Calculated properties

When GeBiSbTe4 (P2) (biaxial ε∥ = -1.2%, (001) plane) is calculated with DFT-LDA, the volume is 31 Å³ per atom.

When Ti3Al5 (Pmmm) (+1.5% biaxial strain in the (001) plane) is calculated with r2SCAN meta-GGA, the volume is 16 Å³ per atom.

When Ti3Pt2CuAl6 (Imm2) (+3% biaxial strain in the (010) plane) is calculated with PET-OMAD-S (machine-learned potential), the volume is 15 Å³ per atom.

When BaAl2PbO6 (P4/mmm) is calculated with DFT (PBE), the volume is 12 Å³ per atom.

When rutile-type silica is calculated with DFT-LDA, the volume is 8 Å³ per atom. In the lab, it shows a volume of 7.75 Å³/atom (diffraction).

When InAuO (Cmme) (at 9 GPa) is calculated with DFT (PBEsol), the volume is 17 Å³ per atom.

We ran r2SCAN meta-GGA on tetragonal ordered Sr$_{0.5}$Ba$_{0.5}$HfO$_3$ (P4/mmm) and found that its volume is 14 Å³ per atom.

We ran DFT (PBEsol) on orthorhombic Pb$_3$Si$_5$ (Pmm2) and found that its volume is 27 Å³ per atom.

When monoclinic ZnSnO$_3$ (zinc metastannate) (C2/m) (uniaxial strain ∥ [010]: +1.2%) is calculated with r2SCAN meta-GGA, the volume is 12 Å³ per atom.

When NiAs-type molybdenum mononitride (P6$_3$/mmc) (biaxially strained by +1.5% in the (0001) plane) is calculated with PET-OMat-S (machine-learned potential), the volume is 10 Å³ per atom. Measurements on unstrained MoN (P63mc) find a volume of 10.01 Å³/atom (diffraction).

We ran SevenNet-0 (machine-learned potential) on tetragonal Fe$_6$GaSn (P4/mmm) and found that its volume is 13 Å³ per atom.

We ran DFT-LDA on tetragonal Pb$_3$SnS$_4$ (P4/mmm) (biaxially strained by +1.6% in the (110) plane) and found that its volume is 25 Å³ per atom.

We ran MS2 on orthorhombic ordered Cd$_{0.5}$Hg$_{0.5}$S$_{0.5}$Se$_{0.5}$ (Pmm2) (biaxially strained by +3.6% in the (001) plane) and found that its volume is 28 Å³ per atom.

We ran rigid-ion Morse (force field) on rhombohedral ordered Mg$_{0.6}$Zn$_{0.4}$O (R$\bar{3}$m) (at 8 GPa) and found that its volume is 9 Å³ per atom.

When monoclinic Li$_2$ScTaS$_4$ (P2/m) (uniaxial strain ∥ [010]: -3%) is calculated with DFT (PBE), the volume is 17 Å³ per atom.

We ran DFT (PBE) on hexagonal Co$_3$Ni$_{11}$As$_4$P$_3$ (P$\bar{6}$) and found that its volume is 12 Å³ per atom.

When 1T-hafnium diselenide is calculated with DFT-LDA, the volume is 24 Å³ per atom.

We ran DFT (PBEsol) on rhombohedral Hf$_2$NO (R$\bar{3}$m) and found that its volume is 12 Å³ per atom.

When monoclinic ordered K$_3$Ta$_{0.5}$Nb$_{0.5}$O$_8$ (C2) is calculated with MACE-MPA-0 (machine-learned potential), the volume is 16 Å³ per atom.

When hexagonal Ga$_2$NP (P$\bar{6}$m2) is calculated with rev-vdW-DF2, the volume is 18 Å³ per atom.

When hexagonal BN (boron nitride) (P$\bar{6}$m2) (biaxially strained by +4.5% in the (0001) plane) is calculated with GFN1-xTB (tight binding), the volume is 10 Å³ per atom. Experiment gives unstrained BN (F-43m) a volume of 5.91 Å³/atom (diffraction).

We ran DFT (PBEsol) on W3MoO12 (I4mm) (at 2 GPa) and found that its volume is 14 Å³ per atom.

We ran DFT (PBEsol) on rhombohedral InGaMgO$_4$ (R3m) (biaxially strained by -1.5% in the (0001) plane) and found that its volume is 11 Å³ per atom.

When cubic BeHgF$_3$ (Pm$\bar{3}$m) is calculated with r2SCAN meta-GGA, the volume is 11 Å³ per atom.